Simulation summary

DFT-PBEsol run on FrRbK₂OCl₂ (I4mm, tetragonal) (remark: doubtful) finished: static dielectric constant = 12.3
MACE-MPA-0 (machine-learned potential) run on La2RuGaSb (P4/mmm) finished: VRH shear modulus G = 29.02 GPa, Young's modulus (Voigt–Reuss–Hill average) = 75.34 GPa, elastic stiffness constant C11 = 96.94 GPa, elastic stiffness constant C12 = 45.16 GPa, elastic stiffness constant C13 = 25.35 GPa, elastic stiffness constant C33 = 185.8 GPa
DFT-PBEsol run on Ca₂ZnPAs (Cmc2₁, orthorhombic) (remark: doubtful) finished: direction-averaged optical dielectric constant = 10.44, direction-averaged n(0) = 3.231
PET-OMat-S (machine-learned potential) run on VCoGe (F4̄3m, cubic) finished: bulk modulus B = 164 GPa
hybrid DFT (HSE06) run on MgZnO2 (R-3m) finished: computed electronic band gap = 4.40 eV; vs measured: Mg0.5Zn0.5O (alloy): band gap 4.5 eV (film)
LDA (VWN) run on TiAu4Ag (C2/m) (remark: doubtful: the cells may differ in a second way, such as a distortion that only some of them made, so their differences needn't come from the stated change) finished: density of states within about 0.2 eV of the Fermi energy = 0.601 states/eV per atom
DFT (r2SCAN) run on LiBiO₂ (C2/c, monoclinic) finished: volume = 15.3 Å3/atom; vs measured: LiBiO2 (Ibam): volume 14.51 Å³/atom (diffraction)
MACE-MPA-0 (machine-learned potential) run on Rb3RhH6 (Fm-3m), -2.4% uniaxial strain along [110], other dimensions held finished: E(ε) − E(0) = 1.406 meV atom⁻¹, applied uniaxial stress (σ > 0 for tension) = -1.221 GPa
PET-OMAD-S (machine-learned potential) run on ZrRu₂Ge (P4/mmm, tetragonal) finished: E_f = -0.56 eV per atom
DFT-PBEsol run on Na₂HPS₄ (P1, triclinic) finished: theoretical density = 1.928 g/cc, average distance from each atom to its closest neighbor = 2.046 Å, a = 5.767 Å, cell parameter along the b axis = 6.097 Å, unit-cell parameter c = 6.457 Å, average distance from the Na site to its 4 nearest neighbors = 2.863 Å
AK13 run on BeZnCdTe₃ (Cc, monoclinic) (remark: doubtful) finished: CBM effective mass = 0.32 m₀
MACE-MPA-0 (machine-learned potential) run on Sr₂NbO₄ (I4/mmm, tetragonal), ε_[110] = +2%, uniaxial (remark: without LO-TO splitting) finished: highest phonon wavenumber at q = 0 (without LO–TO splitting) = 547 cm-1